DFT results

ordered Mg0.25Cd0.75Te (space group I-42m), temperature: 300, grain: 20 / Boltzmann equation in r²SCAN / average lattice thermal conductivity at 300 K from the Boltzmann transport equation with r2SCAN: 4.51 W/m·K / worst-direction phonon thermal conductivity k_ph at 300 K (Boltzmann transport, r2SCAN): 4.41 W/m·K / ratio of largest to smallest principal lattice thermal conductivity at 300 K from the phonon Boltzmann equation at the r²SCAN level: 1.04 / mean phonon Γ/ω at 300 K (r2SCAN BTE): 1.70 % / fractional contribution of intermode tunnelling to κ_ph at T = 300 K from the phonon Boltzmann equation in r2SCAN: 1.78 % / isotropically averaged lattice contribution to the thermal conductivity for a crystallite size of 20 nm at 300 K (DFT, r2SCAN): 1.02 W/m·K
AlGd3O (space group P4/mbm), temperature: 300 / Boltzmann equation in r²SCAN (remark: without scattering by electrons or spins; metallic, and in good metals electrons carry most of the heat; the lattice part leaves out scattering by electrons, so may be too high) / average lattice thermal conductivity at 300 K from the Boltzmann transport equation with r2SCAN: 4.16 W/m·K / lattice thermal conductivity along the least conductive direction at 300 K (r2SCAN): 3.11 W/m·K / ratio of largest to smallest principal lattice thermal conductivity at 300 K from the phonon Boltzmann equation at the r²SCAN level: 1.51
ScSbS3 (space group Pnma), temperature: 300 / Boltzmann equation in r²SCAN+rVV10 / average lattice thermal conductivity at 300 K from the Boltzmann transport equation with r2SCAN: 2.65 W/m·K / lattice thermal conductivity along the least conductive direction at 300 K (r2SCAN): 1.17 W/m·K / ratio of largest to smallest principal lattice thermal conductivity at 300 K from the phonon Boltzmann equation at the r²SCAN level: 4.53 / mean phonon Γ/ω at 300 K (r2SCAN BTE): 2.19 % / fractional contribution of intermode tunnelling to κ_ph at T = 300 K from the phonon Boltzmann equation in r2SCAN: 7.84 %
CdMg2Te3 (space group Imm2), temperature: 300 / Boltzmann equation in r²SCAN+rVV10 / average lattice thermal conductivity at 300 K from the Boltzmann transport equation with r2SCAN: 5.43 W/m·K / minimum over directions of the lattice thermal conductivity (LTC) at 300 K using r²SCAN with a dispersion correction: 4.92 W/m·K / lattice thermal conductivity anisotropy κ_max/κ_min at 300 K (dispersion-corrected r2SCAN): 1.27 / mean phonon Γ/ω (r2SCAN+vdW, 300 K): 1.2 % / fractional contribution of intermode tunnelling to κ_ph at T = 300 K from the phonon Boltzmann equation in r2SCAN: 1.01 %
HfSiO4 (space group I41/amd), temperature: 300, grain: 1 / Boltzmann equation in r²SCAN / average lattice thermal conductivity at 300 K from the Boltzmann transport equation with r2SCAN: 20.25 W/m·K / worst-direction phonon thermal conductivity k_ph at 300 K (Boltzmann transport, r2SCAN): 19.30 W/m·K / ratio of largest to smallest principal lattice thermal conductivity at 300 K from the phonon Boltzmann equation at the r²SCAN level: 1.15 / mean phonon Γ/ω at 300 K (r2SCAN BTE): 1.00 % / fractional contribution of intermode tunnelling to κ_ph at T = 300 K from the phonon Boltzmann equation in r2SCAN: 1.60 % / average lattice thermal conductivity at 300 K for a grain size of 1 nm (BTE, r2SCAN): 1.35 W/m·K [experiment: thermal conductivity 11 W/(m K) (polycrystal, 295 K)]
ordered Mg0.5Zn0.5S (space group I-42d), temperature: 300, grain: 20 / Boltzmann equation in r²SCAN / average lattice thermal conductivity at 300 K from the Boltzmann transport equation with r2SCAN: 14.79 W/m·K / worst-direction phonon thermal conductivity k_ph at 300 K (Boltzmann transport, r2SCAN): 14.45 W/m·K / ratio of largest to smallest principal lattice thermal conductivity at 300 K from the phonon Boltzmann equation at the r²SCAN level: 1.07 / mean phonon Γ/ω at 300 K (r2SCAN BTE): 1.03 % / fractional contribution of intermode tunnelling to κ_ph at T = 300 K from the phonon Boltzmann equation in r2SCAN: 1.35 % / isotropically averaged lattice contribution to the thermal conductivity for a crystallite size of 20 nm at 300 K (DFT, r2SCAN): 3.22 W/m·K
MgSeTeZn (space group Pca21), temperature: 300 / Boltzmann equation in r²SCAN / average lattice thermal conductivity at 300 K from the Boltzmann transport equation with r2SCAN: 8.67 W/m·K / worst-direction phonon thermal conductivity k_ph at 300 K (Boltzmann transport, r2SCAN): 7.69 W/m·K / ratio of largest to smallest principal lattice thermal conductivity at 300 K from the phonon Boltzmann equation at the r²SCAN level: 1.30 / mean phonon Γ/ω at 300 K (r2SCAN BTE): 0.87 % / fractional contribution of intermode tunnelling to κ_ph at T = 300 K from the phonon Boltzmann equation in r2SCAN: 1.21 %
Ba3O4Zn (space group Pnma), temperature: 300 / Boltzmann equation in r²SCAN+rVV10 / average lattice thermal conductivity at 300 K from the Boltzmann transport equation with r2SCAN: 0.88 W/m·K / minimum over directions of the lattice thermal conductivity (LTC) at 300 K using r²SCAN with a dispersion correction: 0.80 W/m·K / ratio of largest to smallest principal lattice thermal conductivity at 300 K from the phonon Boltzmann equation at the r²SCAN level: 1.28 / mean phonon Γ/ω at 300 K (r2SCAN BTE): 7.40 % / fractional contribution of intermode tunnelling to κ_ph at T = 300 K from the phonon Boltzmann equation in r2SCAN: 53.00 %
Mg3CdTe4 (space group P-43m), temperature: 300 / Boltzmann equation in r²SCAN+rVV10 / average lattice thermal conductivity at 300 K from the Boltzmann transport equation with r2SCAN: 6.66 W/m·K / minimum over directions of the lattice thermal conductivity (LTC) at 300 K using r²SCAN with a dispersion correction: 6.70 W/m·K / ratio of largest to smallest principal lattice thermal conductivity at 300 K from the phonon Boltzmann equation at the r²SCAN level: 1.00 / mean phonon Γ/ω at 300 K (r2SCAN BTE): 1.10 % / fractional contribution of intermode tunnelling to κ_ph at T = 300 K from the phonon Boltzmann equation in r2SCAN: 1.00 %
ordered Bi2Te2.5S0.5 (space group R-3m), temperature: 300 / Boltzmann equation in r²SCAN+rVV10 / average lattice thermal conductivity at 300 K from the Boltzmann transport equation with r2SCAN: 1.54 W/m·K / mean phonon Γ/ω at 300 K (r2SCAN BTE): 2.77 % / fractional contribution of intermode tunnelling to κ_ph at T = 300 K from the phonon Boltzmann equation in r2SCAN: 10.15 %
MgZn4S5 (space group I-4), temperature: 300, grain: 20 / Boltzmann equation in r²SCAN / average lattice thermal conductivity at 300 K from the Boltzmann transport equation with r2SCAN: 20.42 W/m·K / worst-direction phonon thermal conductivity k_ph at 300 K (Boltzmann transport, r2SCAN): 19.72 W/m·K / ratio of largest to smallest principal lattice thermal conductivity at 300 K from the phonon Boltzmann equation at the r²SCAN level: 1.05 / mean phonon Γ/ω at 300 K (r2SCAN BTE): 1.47 % / fractional contribution of intermode tunnelling to κ_ph at T = 300 K from the phonon Boltzmann equation in r2SCAN: 0.79 % / isotropically averaged lattice contribution to the thermal conductivity for a crystallite size of 20 nm at 300 K (DFT, r2SCAN): 2.59 W/m·K
Al2S5Zn2 (space group C2), temperature: 300 / Boltzmann equation in r²SCAN / average lattice thermal conductivity at 300 K from the Boltzmann transport equation with r2SCAN: 8.93 W/m·K / worst-direction phonon thermal conductivity k_ph at 300 K (Boltzmann transport, r2SCAN): 8.01 W/m·K / ratio of largest to smallest principal lattice thermal conductivity at 300 K from the phonon Boltzmann equation at the r²SCAN level: 1.27 / mean relative phonon linewidth at 300 K (r2SCAN): 1.2 % / relative coherence contribution to the lattice thermal conductivity at 300 K (r2SCAN): 1.02 %
CdBeSe2 (space group I-42d), temperature: 300 / Boltzmann equation in r²SCAN / average lattice thermal conductivity at 300 K from the Boltzmann transport equation with r2SCAN: 7.16 W/m·K / worst-direction phonon thermal conductivity k_ph at 300 K (Boltzmann transport, r2SCAN): 6.28 W/m·K / ratio of largest to smallest principal lattice thermal conductivity at 300 K from the phonon Boltzmann equation at the r²SCAN level: 1.21 / mean relative phonon linewidth at 300 K (r2SCAN): 0.9 %
AlB2BiO6 (space group R-3), temperature: 300 / Boltzmann equation in r²SCAN / average lattice thermal conductivity at 300 K from the Boltzmann transport equation with r2SCAN: 8.06 W/m·K / worst-direction phonon thermal conductivity k_ph at 300 K (Boltzmann transport, r2SCAN): 6.50 W/m·K / ratio of largest to smallest principal lattice thermal conductivity at 300 K from the phonon Boltzmann equation at the r²SCAN level: 1.36 / mean relative phonon linewidth at 300 K (r2SCAN): 1.6 % / fractional contribution of intermode tunnelling to κ_ph at T = 300 K from the phonon Boltzmann equation in r2SCAN: 6.00 %
ordered Mg0.5Zn0.5O (space group Pna21), temperature: 300, grain: 20 / Boltzmann equation in r²SCAN / average lattice thermal conductivity at 300 K from the Boltzmann transport equation with r2SCAN: 24.97 W/m·K / worst-direction phonon thermal conductivity k_ph at 300 K (Boltzmann transport, r2SCAN): 23.65 W/m·K / ratio of largest to smallest principal lattice thermal conductivity at 300 K from the phonon Boltzmann equation at the r²SCAN level: 1.14 / mean phonon Γ/ω at 300 K (r2SCAN BTE): 0.87 % / fractional contribution of intermode tunnelling to κ_ph at T = 300 K from the phonon Boltzmann equation in r2SCAN: 1.01 % / isotropically averaged lattice contribution to the thermal conductivity for a crystallite size of 20 nm at 300 K (DFT, r2SCAN): 5.84 W/m·K
CdCu2S2Se2Si (space group Pmn21), temperature: 300 / Boltzmann equation in r²SCAN / average lattice thermal conductivity at 300 K from the Boltzmann transport equation with r2SCAN: 2.83 W/m·K / worst-direction phonon thermal conductivity k_ph at 300 K (Boltzmann transport, r2SCAN): 2.11 W/m·K / ratio of largest to smallest principal lattice thermal conductivity at 300 K from the phonon Boltzmann equation at the r²SCAN level: 1.51 / mean phonon Γ/ω at 300 K (r2SCAN BTE): 2.87 % / fractional contribution of intermode tunnelling to κ_ph at T = 300 K from the phonon Boltzmann equation in r2SCAN: 3.45 %